Computed values

We ran r²SCAN on copper-site antimony in tetra-auricupride (AuCu) (1 in 16) and found that its substitutional energy is 1.00 eV.

As measured, bulk Cs3Bi2Cl9 (Pnma) has an optical gap of 3.02 eV (UV-vis absorption). We ran LDA on a (0001) slab of Cs3Bi2Cl9 (cesium nonachlorodibismuthate) in #150 (9.4 Å film) and found that its calculated energy band gap is 3.03 eV.

When CaPtH4 in #71 is calculated with r²SCAN, the mean atomic volume is 10.8 A^3/atom.

When SrLa4 in I4/mmm is calculated with TM (remark: doubtful: it includes the strain energy of another functional's geometry), the formation energy per atom is 0.06 eV atom⁻¹.

When a (100) slab of Ta5Mo4 in #139 (19.3 Å film) is calculated with MS0, the mean density of states in a window of roughly ±0.2 eV centred on E_F is 0.762 states/eV per atom.

When the (110) surface of TiV5 in C2/m (7.3 Å film) is calculated with HSE06 (remark: doubtful: it includes the strain energy of another functional's geometry), the E_surf is 2.42 J/m².

We ran r²SCAN on Cd substituting for Ta in Ta2N in P-31m (1 in 18) and found that its substitutional energy is 3.27 eV.

We ran r²SCAN on a neutral gallium-on-tantalum antisite in GaTaO4 (gallium orthotantalate) in #30 (24-atom cell) and found that its total magnetization of the cell is 2 μ_B and its max. atomic spin moment m_s is 0.711 μ_B.